Al_{Sn} (site 2 of 2) in Sn2SiGe3 [P3m1] (1 in every 8 substituted) was studied in PBE, where its lattice constant a equals 4.204 Å, its c equals 10.44 Å, its average distance from the impurity site to the 4 nearest atoms equals 2.541 Å and its relative change in mean atomic volume equals -2.017 %.
The (10-10) surface plane of delta-SnAu (15.0 Å thick film) was studied in LDA, where its calculated band-gap energy equals 0.0 eV. As measured, bulk SnAu (B8_1, P63/mmc) has a band gap of 0 eV (a metal, no gap).
Neutral v_{Co} in L12 Pd3Co (32-atom host supercell, Co-rich regime) was studied in PBE, where its formation enthalpy equals 0.7 eV.
The (010) surface of NbW [Cmme] (9.1 Å film) was studied in PBE, where its γ_surf equals 2.7 J/m².
Sb_{Sn} in SnMg2PCl3 [P4/mmm] (1 in every 4 substituted) was studied in PET-MAD-S 1.6 (machine-learned potential), where its substitution energy equals 1.4 eV.
Within LDA, Cu4KS3 [P4/mmm] is found to have a DOS within ~0.4 eV of EF of 0.506 states/eV per atom.
Within PBE, Bi_{Si} in Ni3CoSi8 [Pm-3m] (1 in every 16 substituted) is found to have a lattice constant a of 5.515 Å, an average distance from the impurity site to the 4 nearest atoms of 2.526 Å and a relative change in mean atomic volume of 6.232 %.
Within PBEsol, the (010) surface plane of GeZrO4 [Cmmm] (10.0 Å thick film) is found to have an IP of 7.0 eV.
Within PBE, the (100) surface plane of ditantalum silicide (Ta2Si) [I4/mcm] (9.2 Å thick film) is found to have an electron work function of 3.8 eV.
The (001) surface plane of Pt2Mo [Immm] (12.4 Å thick film) was studied in r2SCAN+rVV10, where its DOS within ~0.2 eV of EF equals 0.791 states/eV per atom.
Within r2SCAN+D3(BJ), Nb_{W} (site 1 of 2) in MoW2TaS8 [Pmm2] (doped with 25% niobium) is found to have a DOS within ~0.4 eV of EF of 0.306 states/eV per atom.
The (100) surface plane of Zn4MgO5 [I-4] (3.6 Å thick film) was studied in PBEsol, where its calculated band-gap energy equals 1.5 eV. In experiments on Mg0.2Zn0.8O (wurtzite, P63mc), the band gap is 3.58 eV (film, 300 K, UV-Vis transmittance and reflectance).
Within WC, the (001) surface plane of bcc iron [Im-3m] (5.6 Å thick film) (remark: doubtful: it includes the strain energy of another functional's geometry) is found to have a γ_surf of 3.1 J/m². In experiments on Fe (δ, Im-3m), the mean surface energy is 1.91 J/m² (at melting point, in argon, zero creep).
Within PBEsol, the (0001) surface plane of AlGaO3 [R-3] (8.8 Å thick film) is found to have an electron affinity of 3.0 eV.
Within PBEsol, Sb_{Si} in B27 titanium monosilicide (doped with 25% antimony) is found to have a DOS within ~0.4 eV of EF of 0.525 states/eV per atom.
Within PBE, Se substituting for I in Sr2H3I [P-3m1] (1 in 4) (remark: doubtful: the moment doesn't fit the electron count, so bands are partly filled on this k-mesh) is found to have a total spin moment ms of the cell of 0.552 Bohr magnetons and a highest spin moment of any atom of 0.036 Bohr magnetons.